With PBE, we obtain for C$_{2}$PbSi (I$\bar{4}$2d, no. 122) a bulk modulus of 143 GPa.
Calculations on Hg$_{4}$S$_{2}$SeTe (Cm, no. 8) with Stillinger-Weber (force field) yield a bulk modulus of 56 GPa.
Calculations on B4 magnesium selenide with PBEsol yield a bulk modulus of 48 GPa. In experiments on MgSe (Fm-3m), the bulk modulus is 62.8 GPa (powder, energy-dispersive X-ray diffraction under pressure).
With PBEsol, we obtain for Hg$_{4}$S$_{3}$Te (P3m1, no. 156) a bulk modulus of 53 GPa.
With MACE-MPA-0 (machine-learned potential), we obtain for Sc2AlN3 (Cm) a bulk modulus of 142 GPa.
Calculations on cubic Sn$_{3}$Y with PBE yield a bulk modulus of 57 GPa.
With SevenNet-l3i5 (machine-learned potential), we obtain for Cu$_{2}$ScV (P4/mmm, no. 123) a bulk modulus of 126 GPa.
Calculations on Al$_{2}$As$_{4}$In$_{3}$P (R3m, no. 160) with MACE-MPA-0 (machine-learned potential) yield a bulk modulus of 63 GPa.
Calculations on Hg$_{4}$S$_{5}$Zn (I$\bar{4}$m2, no. 119) with MACE-MPA-0 (machine-learned potential) yield a bulk modulus of 51 GPa.
Calculations on Mo2Ti2Si3Ge (Pm) with PET-OMat-S (machine-learned potential) yield a bulk modulus of 151 GPa.
Calculations on MoO$_{12}$W$_{3}$ (R$\bar{3}$, no. 148) with PBE yield a bulk modulus of 172 GPa.
With PET-OMat-S (machine-learned potential), we obtain for CSi$_{9}$ (Cm, no. 8) a bulk modulus of 98 GPa.
With PBE, we obtain for NbTaW$_{2}$ (F$\bar{4}$3m, no. 216) a bulk modulus of 243 GPa.
With PBEsol, we obtain for RbTlBr4 (P21/c) a bulk modulus of 14 GPa.
Calculations on HfN$_{2}$OSi (P2$_{1}$, no. 4) with r2SCAN yield a bulk modulus of 86 GPa.
Calculations on titanium nitride (on the lattice of InN) with PBEsol yield a bulk modulus of 55 GPa. When unstrained TiN (cubic, Fm-3m) is measured, the bulk modulus is 325 GPa.
Calculations on CdHgSe$_{2}$ (R3m, no. 160) with Stillinger-Weber (force field) yield a bulk modulus of 53 GPa.
Calculations on BiMn$_{6}$Sn (P$\bar{6}$m2, no. 187) with PET-OMat-S (machine-learned potential) yield a bulk modulus of 137 GPa.
With PBE, we obtain for BIn$_{5}$N$_{6}$ (Cm, no. 8) a bulk modulus of 139 GPa.
With PET-OMat-S (machine-learned potential), we obtain for CrNaS$_{4}$Te (P2/m, no. 10) a bulk modulus of 33 GPa.
With MACE-MPA-0 (machine-learned potential), we obtain for AlInN$_{2}$Ti$_{4}$ (P$\bar{6}$m2, no. 187) a bulk modulus of 148 GPa.
With PBEsol, we obtain for niobium phosphide (P$\bar{6}$m2, no. 187) a bulk modulus of 200 GPa. Experimentally, NbP (I41md) has a bulk modulus of 207 GPa (synchrotron XRD in a diamond anvil cell).
With MACE-MPA-0 (machine-learned potential), we obtain for Ag$_{4}$Br$_{5}$Na (C2/m, no. 12) a bulk modulus of 34 GPa.
With PET-OMat-S (machine-learned potential), we obtain for Co$_{8}$FeNi (P3m1, no. 156) a bulk modulus of 136 GPa.